First-principles data

r²SCAN predicts that CdMg3S3Se (R3m) has an enthalpy of formation of -1.4 eV per atom.
r²SCAN predicts that the (11-20) surface of InBP2 (R3m) (3.6 Å film) has an E_surf of 0.2 J/m2.
r²SCAN gives the neutral V_As defect (site 2 of 7) in monoclinic Ga₅Al₂As₇ (gallium aluminum arsenide) (Cm) (cell size N_atoms = 42) (remark: doubtful) a net spin magnetic moment per cell of 0.333 μ_B and a largest local magnetic moment (spin contribution) of 0.038 μ_B.
PET-MAD-S 1.6 (machine-learned potential) predicts that tetragonal NbTe₄ (niobium telluride) (P4/mcc) has an atomic volume of 30 A^3/atom. Measurements on it find a volume of 27.67 Å³/atom (diffraction).